Compound	Space group	Functional	Result	lab value
K4PdSe5	Pmma	DFT-HSE06	computed Eg (direct) 1.83 eV	-
Na2LiBN2	P42/mnm	DFT-HSE06	computed Eg (direct) 3.25 eV	-
tellurium(VI) oxide	R-3c	DFT-HSE06	computed Eg (direct) 3.05 eV	-
Ge3SbI5	P3m1	DFT-HSE06	computed Eg (direct) 1.42 eV	-
CsCuF4	P-62m	DFT-HSE06	computed Eg (direct) 3.54 eV; density 4.40 g/cm3	-
GeOsS	Pmn21	DFT-HSE06	computed Eg (direct) 1.75 eV	-
α-B2O3	P3121	DFT-HSE06	computed Eg (direct) 8.63 eV; density 2.42 g/cm3	density = 2.56 g/cm³ (B2O3-I (hexagonal))
iron monoxide	Ama2	r2SCAN+U	computed Eg (direct) 1.42 eV	-
CsLuS2	P6_3/mmc	DFT-HSE06	computed Eg (direct) 3.92 eV; density 5.52 g/cm3	-
Rb3SbS4	Cmc2_1	DFT-PBE	computed Eg (direct) 2.18 eV	-
CsHgBrCl2	I4/mcm	DFT-HSE06	computed Eg (direct) 1.19 eV	-
Be2H2O	I-4m2	DFT-r2SCAN	computed Eg (direct) 6.03 eV	-
Mg2Sc3SbO9	P3c1	DFT-HSE06	computed Eg (direct) 5.72 eV	-
cubic caesium germanium iodide	Pm-3m	DFT-HSE06	computed Eg (direct) 0.71 eV	CsGeI3 (R3m): band gap = 1.74 eV (300 K, band-edge photoluminescence peak)
caesium calcium chloride	P6_3/mmc	DFT-HSE06	computed Eg (direct) 6.47 eV	-
Ba2CrOsO6	P-6m2	DFT-HSE06	computed Eg (direct) 2.70 eV; density 7.49 g/cm3	-